[HSE06] trigonal intermetallic Cu2Ga3 in No. 164, +1.5% uniaxial strain along [0001]: calculated VBM–CBM gap = 0.00 eV
[PBEsol] tetragonal barium lanthanum zinc selenide BaLa2ZnSe5 in No. 140: average electron effective mass = 0.41 m₀
[PBEsol] ScIn2N3 in P3m1: bulk modulus B0 = 139 GPa
[PBEsol] cubic ordered Li3Sb0.25As0.75 in No. 221: bulk modulus B0 = 39 GPa
[HISS+SOC] monoclinic zirconium trisulfide in No. 11, +3% uniaxial strain along [010]: calculated VBM–CBM gap = 2.53 eV; vs observed: unstrained ZrS3 (ZrSe3 type, P21/m): optical gap = 2.2 eV (optical absorption)
[optB88-vdW] tetragonal intermetallic Zr4PdHg in No. 123: volume per atom = 21.3 Å³/atom
[r2SCAN] tetragonal hafnium gallium silicide Hf4GaSi in No. 97: D_calc = 11.78 g/cm³, nearest-neighbor distance averaged over all atoms = 2.752 angstrom, lattice parameter a = 6.626 angstrom, lattice constant c = 5.213 angstrom, average distance from the Hf site to its 15 nearest neighbors = 3.198 angstrom
[AM05] GaAl4AsSb4 in R3m, +1.5% biaxial strain in the (0001) plane (remark: doubtful: the gap is so narrow that the bands may be crossed or inverted): calculated VBM–CBM gap = 0.06 eV
[Stillinger-Weber (force field)] wurtzite cadmium telluride, +0.75% biaxial strain in the (11-20) plane: volume per atom = 34.8 Å³/atom; vs observed: unstrained CdTe (F-43m): volume = 34.01 Å³/atom (diffraction)
[r2SCAN] cubic strontium ruthenium hydride Sr2RuH6 in No. 225, +3% biaxial strain in the (001) plane, other dimensions held (remark: without LO-TO splitting): ω_max(Γ) = 1765 cm-1
[optB88-vdW] orthorhombic ordered Mg0.25Cd0.75As2 in No. 21 (remark: doubtful: it includes the strain energy of another functional's geometry): enthalpy of mixing ΔH_mix from the I4122 end members CdAs2 and MgAs2 = 1.060 meV/atom
[r2SCAN] cubic titanium rhodium arsenide TiRhAs in No. 216, +1% uniaxial strain along [111]: energy relative to the unstrained structure = 0.964 meV/atom, uniaxial stress (tension positive) = 1.990 GPa